DFT results

With PET-MAD-S 1.6 (machine-learned potential), we obtain for tetragonal ScSiGeTaO8 in I-4m2, no. 119 (+1.6% biaxial strain in the (001) plane) a cell volume per atom of 11.0 Å3/atom.
Calculations on orthorhombic Fe5PdB2 in Immm, no. 71 with HSE06 (remark: doubtful: it relaxed to a cell whose proportions differ from the given one's by over 8%) yield a cell volume per atom of 11.5 Å3/atom.
Calculations on Cs3NbO4 in Imm2 with PBEsol yield a cell volume per atom of 25.5 Å3/atom.
With r2SCAN, we obtain for tetragonal Ag3Ba2YO6 in P4/mmm, no. 123 a cell volume per atom of 17.0 Å3/atom.
Calculations on tetragonal ZnPb2Ge2O7 in P-421m, no. 113 with PBEsol yield a cell volume per atom of 15.2 Å3/atom.
Calculations on rhombohedral Cu6Ni in R-3m, no. 166 with r2SCAN yield a cell volume per atom of 11.3 Å3/atom.
Calculations on trigonal InPbCsCl6 in P312, no. 149 with HSE06 yield a cell volume per atom of 37.7 Å3/atom.
With SG4, we obtain for trigonal Sn2Pb3MgS6 in P3m1, no. 156 (-1.5% biaxial strain in the (0001) plane) a cell volume per atom of 23.1 Å3/atom.
Calculations on ScZr2Rh4Zn in R-3m (-3% biaxial strain in the (11-20) plane) with r2SCAN yield a cell volume per atom of 15.9 Å3/atom.
With PBEsol, we obtain for monoclinic Cd2Pb4TeSSe4 in C2, no. 5 (-0.8% biaxial strain in the (100) plane) a cell volume per atom of 26.6 Å3/atom.
With PET-MAD-S 1.6 (machine-learned potential), we obtain for hexagonal ditantalum nitride in P-31m, no. 162 (-2.4% uniaxial strain along [1-100]) a cell volume per atom of 13.2 Å3/atom.
Calculations on tetragonal SnGaMn in I4/mmm, no. 139 (no spin) with r2SCAN yield a cell volume per atom of 16.9 Å3/atom.
With PBEsol, we obtain for orthorhombic Hf4CO in Imma, no. 74 a cell volume per atom of 15.4 Å3/atom.
With MACE-MPA-0 (machine-learned potential), we obtain for CsYCdCl6 in P312 a cell volume per atom of 37.4 Å3/atom.
Calculations on triclinic C4H5N3O2 in P1, no. 1 (+1% uniaxial strain along [010]) with r2SCAN+D3(BJ) yield a cell volume per atom of 9.3 Å3/atom. Experiment gives unstrained C4H5N3O2 (P1) a volume of 9.69 Å³/atom (105 K, diffraction).
Calculations on orthorhombic K7RbO4 in Imm2, no. 44 with r2SCAN yield a cell volume per atom of 26.3 Å3/atom.
Calculations on monoclinic SnIn7Pt4Rh2 in Pm, no. 6 with r2SCAN yield a cell volume per atom of 20.8 Å3/atom.
With r2SCAN-L, we obtain for tetragonal ScCuMg2S4 in I-42m, no. 121 a cell volume per atom of 21.6 Å3/atom.
With PBEsol, we obtain for orthorhombic Cu2SiSe3 in Cmc21, no. 36 a cell volume per atom of 20.3 Å3/atom.
Calculations on monoclinic Zn2SnSeS2 in C2/m, no. 12 with PBEsol yield a cell volume per atom of 21.1 Å3/atom.
Calculations on orthorhombic Cu2NaKS2 in Pmma, no. 51 (Cm order with 57% unlike pairs) with PET-OMat-S (machine-learned potential) yield a cell volume per atom of 20.3 Å3/atom.
With CHGNet 0.3.0 (machine-learned potential), we obtain for tetragonal gadolinium niobate (+1.2% biaxial strain in the (001) plane) a cell volume per atom of 13.4 Å3/atom.
Calculations on rhombohedral niobium disulphide in R-3m, no. 166 (-1% uniaxial strain along [11-20]) with r2SCAN+rVV10 yield a cell volume per atom of 19.9 Å3/atom.
With SevenNet-l3i5 (machine-learned potential), we obtain for cubic Ni4ZrHf in F-43m, no. 216 a cell volume per atom of 13.9 Å3/atom.
Calculations on thortveitite-type lutetium pyrosilicate (at 3 GPa) with HSE06 yield a cell volume per atom of 12.4 Å3/atom. In experiments on Lu2Si2O7 (C2/m) at ambient pressure, the volume is 12.51 Å³/atom (293 K, diffraction).
With rVV10, we obtain for C3H3N7O3 in P-1 (+1.6% biaxial strain in the (100) plane) a cell volume per atom of 10.9 Å3/atom. Experimentally, unstrained C3H3N7O3 (P-1) has a volume of 10.86 Å³/atom (150 K, diffraction).
Calculations on TaV5Rh2 in P-4m2 (+1% biaxial strain in the (001) plane) with r2SCAN yield a cell volume per atom of 14.3 Å3/atom.
Calculations on monoclinic bismuth tetroxide in C2/c, no. 15 (+3% biaxial strain in the (100) plane) with r2SCAN yield a cell volume per atom of 15.0 Å3/atom. Experiment gives unstrained BiO2 (C2/c) a volume of 13.98 Å³/atom (diffraction).
Calculations on tetragonal AlCd4Ca5 in P4/mmm, no. 123 with PBEsol yield a cell volume per atom of 26.4 Å3/atom.
With r2SCAN, we obtain for Mn2In in Cmcm (remark: not the ground state; doubtful: it relaxed to a cell whose proportions differ from the given one's by over 8%) a cell volume per atom of 17.2 Å3/atom.
With PBEsol, we obtain for trigonal NiRh2Ru7 in P3m1, no. 156 (-1.5% biaxial strain in the (0001) plane) a cell volume per atom of 12.8 Å3/atom.
Calculations on gupeiite (triiron silicide) with HSE06 (remark: doubtful) yield a cell volume per atom of 11.9 Å3/atom. In the lab, it shows a volume of 11.34 Å³/atom (diffraction).